{"compound": "Ge₂Te₂S", "space_group": "Cmc2₁, orthorhombic", "system": "(1 0 0) facet, 5.8 Å thick film", "method": "MACE-MPA-0 (machine-learned potential)", "γ_surf [J/m^2]": 0.23}
{"compound": "GaRu₃Ti₂", "space_group": "P3̄m1, trigonal", "method": "MACE-MPA-0 (machine-learned potential)", "G_Hill [GPa]": 121.1, "VRH-averaged elastic modulus E [GPa]": 309.2, "elastic stiffness constant C11 [GPa]": 384.3, "elastic stiffness constant C12 [GPa]": 143.4, "elastic stiffness constant C13 [GPa]": 161.9, "elastic stiffness constant C33 [GPa]": 373.5}
{"compound": "CsCrTe2", "space_group": "R-3m", "system": "(11-20) surface, 6.2 Å film", "method": "r2SCAN+rVV10", "remark": "doubtful: it includes the strain energy of another functional's geometry", "γ_surf [J/m^2]": 0.45}
{"compound": "Ni₄Ru", "space_group": "I4/m, tetragonal", "system": "(1 1 0) facet, 11.9 Å thick film", "method": "DFT-LDA", "E_vac − EF [eV]": 4.61}
{"compound": "Sc₂Y₃", "space_group": "C2/c, monoclinic", "system": "(0 0 1) facet, 12.4 Å thick film", "method": "HSE", "electronic density of states near the Fermi level (within about 0.2 eV) [states/eV per atom]": 1.409}
{"compound": "HgCs₂F₅", "space_group": "P4/mmm, tetragonal", "system": "neutral missing F atom (5-fold site), pure-element reservoirs, 32-atom supercell", "method": "GGA-PBEsol", "formation energy E_f [eV]": 1.09}
{"compound": "Sr8PtBi5", "space_group": "I-4", "system": "neutral Bi vacancy (site 1 of 2), 28-atom cell, from the pure elements", "method": "PET-MAD-S 1.6 (machine-learned potential)", "formation energy E_f [eV]": 1.34}
{"compound": "BiCuBaTe₃", "space_group": "P2₁/m, monoclinic", "system": "(0 1 0) facet, 8.8 Å thick film", "method": "WC", "theoretical bandgap [eV]": 1.23}
{"compound": "SnPdSc", "space_group": "P6̄2m, hexagonal", "method": "GGA-PBEsol", "electronic density of states near the Fermi level (within about 0.4 eV) [states/eV per atom]": 0.423}
{"compound": "TcCs₂Br₄I₂", "space_group": "I4/mmm, tetragonal", "system": "(1 0 0) facet, 11.7 Å thick film", "method": "r²SCAN", "average nearest-neighbor distance [Å]": 2.844, "z_max − z_min of the slab's atomic positions [Å]": 11.36, "minimum distance between any two atoms [Å]": 2.502}
{"compound": "NiInSb", "space_group": "F4̄3m, cubic", "system": "(1 1 0) facet, 8.7 Å thick film", "method": "r²SCAN", "E_vac − EF [eV]": 4.44}
{"compound": "Al₄InP₅", "space_group": "I4̄, tetragonal", "system": "(1 0 0) facet, 4.4 Å thick film", "method": "HSE", "electron affinity (EA) [eV]": 4.60}
{"compound": "Ni₃Rh", "space_group": "Pm3̄m, cubic", "method": "PBEsol+SOC", "total magnetic moment per atom [μB/atom]": 0.62}
{"compound": "Fe₂CaSiP", "space_group": "I4mm, tetragonal", "system": "neutral missing Si atom, cell size N_atoms = 25", "method": "HSE", "remark": "doubtful: the cells may be in different spin or electronic states, so their differences needn't come from the stated change", "electronic density of states near the Fermi level (within about 0.4 eV) [states/eV per atom]": 0.218, "net spin magnetization integrated over the cell [Bohr magnetons]": 25.3}
{"compound": "GaZnHf₄N₂", "space_group": "P6̄m2, hexagonal", "system": "neutral missing Hf atom (site 2 of 2), pure-element reservoirs, 32-atom supercell", "method": "vdW-DF3-opt1", "remark": "doubtful: it includes the strain energy of another functional's geometry", "formation energy E_f [eV]": 3.53}
{"compound": "Mn₅VNb₄", "space_group": "P4/mmm, tetragonal", "system": "(1 0 1) facet, 8.8 Å thick film", "method": "HSE", "remark": "doubtful: it includes the strain energy of another functional's geometry", "γ_surf [J/m^2]": 3.56}
{"compound": "4Hc-TaSe2", "space_group": "P63mc", "system": "I substituting for Se (site 2 of 4), 1 in 24", "method": "HSE06+D3(BJ)", "remark": "doubtful: it includes the strain energy of another functional's geometry", "energy of substitution [eV]": -0.06}
{"compound": "Ni₂Co₃Fe₂", "space_group": "R3m, rhombohedral", "method": "r2SCAN+rVV10", "electronic density of states near the Fermi level (within about 0.4 eV) [states/eV per atom]": 0.856, "spin polarisation near the Fermi level [%]": -68.96, "largest atomic spin magnetic moment [Bohr magnetons]": 2.892}
{"compound": "AgZr₅", "space_group": "P4/mmm, tetragonal", "system": "neutral H interstitial, supercell size: 24 atoms, chemical potential limit: Ag-rich", "method": "DFT-LDA", "remark": "doubtful: it includes the strain energy of another functional's geometry", "formation energy E_f [eV]": -1.02}
{"compound": "In₂PtIrMg₄", "space_group": "P6̄m2, hexagonal", "system": "(112̄0) facet, 6.9 Å thick film", "method": "GGA-PBEsol", "γ_surf [J/m^2]": 1.11}
{"compound": "Cs3ReO4", "space_group": "I-42m", "system": "Rb substituting for Cs (site 1 of 2), 1 in 12", "method": "rSCAN", "remark": "doubtful: it includes the strain energy of another functional's geometry", "energy of substitution [eV]": 0.10}
{"compound": "EuAg2Si2", "space_group": "Fmmm", "method": "PBEsol+SOC", "electronic density of states near the Fermi level (within about 0.4 eV) [states/eV per atom]": 1.210, "largest atomic spin magnetic moment [Bohr magnetons]": 6.407, "largest absolute orbital contribution to an atom's magnetic moment [Bohr magnetons]": 0.509}
{"compound": "Rh6SnSb", "space_group": "Fm-3m", "method": "TM", "electronic density of states near the Fermi level (within about 0.4 eV) [states/eV per atom]": 0.949}
{"compound": "CrScAs₂", "space_group": "R3̄m, rhombohedral", "system": "(112̄0) facet, 7.5 Å thick film", "method": "r²SCAN", "E_vac − EF [eV]": 4.63}
{"compound": "Pt₃Rh₂", "space_group": "I4/mmm, tetragonal", "system": "(1 1 0) facet, 5.8 Å thick film", "method": "BEEF-vdW", "E_vac − EF [eV]": 5.58}
{"compound": "Sn₂ZnLu", "space_group": "P4/nmm, tetragonal", "method": "r2SCAN+SOC", "average volume per atom [Å3/atom]": 22.2}
{"compound": "FeRbCsH₄", "space_group": "I4̄m2, tetragonal", "method": "PBEsol+SOC", "total magnetic moment per atom [μB/atom]": 0.29}
{"compound": "Sn₃GeS₃Se₅", "space_group": "P3m1, trigonal", "system": "neutral Sn-on-S antisite defect (site 1 of 3), pure-element reservoirs, 48-atom supercell", "method": "rVV10", "formation energy E_f [eV]": -1.18}
{"compound": "ZnRuZr₂", "space_group": "P4/mmm, tetragonal", "system": "(1 1 0) facet, 11.5 Å thick film", "method": "HSE", "remark": "doubtful: it includes the strain energy of another functional's geometry", "γ_surf [J/m^2]": 1.85}
{"compound": "CuI2O6", "space_group": "P21", "system": "N substituting for O (site 3 of 6), 1 in 24", "method": "HLE16", "remark": "doubtful: the moment doesn't fit the electron count, so bands are partly filled on this k-mesh", "theoretical largest energy gap near the Fermi level [eV]": 1.279, "theoretical occupied-unoccupied gap [eV]": 0.000}
{"compound": "SnAuSc", "space_group": "P6̄2m, hexagonal", "method": "r²SCAN", "average volume per atom [Å3/atom]": 21.1, "experimental value": "SnAuSc (F-43m): volume 22.04 Å³/atom (diffraction)"}
{"compound": "wurtzite ZnTe", "system": "Sc-for-Zn substitution, 1 out of 18", "method": "HSE", "remark": "doubtful", "net spin magnetization integrated over the cell [Bohr magnetons]": 1}